Calculated properties

r2SCAN+rVV10 run on tungsten sulfoselenide (WSeS) (P3̄m1) finished: formation energy = -0.8 eV per atom
DFT-HSE06 run on cubic germanium monotelluride finished: calculated least direct gap = 0.42 eV
r2SCAN+rVV10 run on In₄SnTe₇ (Pmn2₁), (101) surface plane finished: surface energy = 0.4 J/m²
Meep, on r2SCAN+rVV10 run on cubic antiperovskite Ba₃SnO finished: wire-grid extinction ratio at 193 nm = 3.1 dB, wire-grid transmittance at 193 nm = 16 %
r2SCAN, Reuss's bound at 300 K run on D03 FeCo₃ finished: Reuss bulk modulus at 300 K by r2SCAN = 194.0 GPa
DFT-r2SCAN run on pentalithium aluminate (Li₅AlO₄) (Pmmn), (011) surface plane finished: surface energy = 0.8 J/m²
DFT-r2SCAN run on WRh₂Zn (P4/mmm) finished: bulk modulus = 241 GPa
DFT-r2SCAN run on Mn₃AlC (Pm3̄m) finished: magnetic moment = 0.0 μB per atom; vs observed: net moment = 0.72 μB/atom (extrapolated to 0 K, from the saturation magnetisation, on an induction-melted alloy)